Zr3CoNi2Al3(10-10) slab (P-62m), 17.6 Å thick
functional: hybrid DFT (HSE06)
computed band gap: 0.00 eV

vysotskite (PdS)
functional: DFT (r2SCAN)
density: 6.618 g/cm³
mean distance to the nearest neighbour: 2.335 Å
lattice constant a: 6.472 Å
lattice constant c: 6.636 Å
mean distance from S to its 4 nearest neighbours: 2.348 Å
observed: density = 6.7 g/cm³ (300 K), a = 6.43, c = 6.63 Å (tetragonal)

Ti2VS4Te2 (C2/m)
functional: r2SCAN+D3(BJ)
formation energy: -1.18 eV per atom

K2H6PbO6 (R-3)
functional: DFT (r2SCAN)
computed widest gap near the Fermi level: 2.805 eV
computed gap between filled and empty levels: 2.805 eV

Ca4Pd3AuAl4Ge4 (R3m)
functional: PET-MAD-S 1.6 (machine-learned potential)
volume: 21.0 Å³ per atom

Sr2PtH4 (I4/mmm), rhodium replacing platinum (Rh_Pt), 1-in-5 replacement
functional: DFT-PBEsol
net spin moment of the cell: 1 μB

ScHfNi (Pnma), (001) surface, 15.3 Å film
functional: hybrid DFT (HSE06)
computed band gap: 0.00 eV

Ba2SrCa (F-43m), neutral Ba-on-Ca antisite, 32-atom cell
functional: SG4
density of states within about 0.4 eV of the Fermi level: 1.397 states/eV per atom

B2 VRu, zirconium replacing vanadium (Zr_V), 1-in-16 replacement
functional: hybrid DFT (HSE06)
density of states within about 0.4 eV of the Fermi level: 0.936 states/eV per atom

Ti2Ni2Zn3(10-11) slab (R-3m), 10.7 Å thick
functional: DFT-PBEsol
density of states within about 0.2 eV of the Fermi level: 0.637 states/eV per atom

Mg4IrPtSi2 (P-6m2)
functional: rMS-RPBEl
density of states within about 0.2 eV of the Fermi level: 0.159 states/eV per atom

Cr3C2 (Cmcm), cobalt replacing chromium (Co_Cr) (site 1 of 2), 1-in-18 replacement
functional: MACE-MPA-0 (machine-learned potential)
substitution energy: 0.47 eV

Ba3Mg2In7 (C2/m), neutral missing indium atom (V_In) (7-fold site), supercell size: 36 atoms
functional: DFT-PBEsol
density of states within about 0.4 eV of the Fermi level: 0.477 states/eV per atom

ordered BiAl0.5Ga0.5O3 (Pcc2)
functional: DFT-PBEsol
volume: 13.5 Å³ per atom

TiPdNi4 (F-43m), neutral Pd-on-Ti antisite, 24-atom cell
functional: hybrid DFT (HSE06)
density of states within about 0.4 eV of the Fermi level: 0.629 states/eV per atom

chalcopyrite AgGaSe2 (I-42d), lutetium replacing silver (Lu_Ag), 1-in-8 replacement
functional: DFT (r2SCAN)
computed widest gap near the Fermi level: 0.721 eV
computed gap between filled and empty levels: 0.000 eV
observed: undoped AgGaSe2 (I-42d): band gap = 1.76 eV (single crystal, 295 K, optical absorption edge)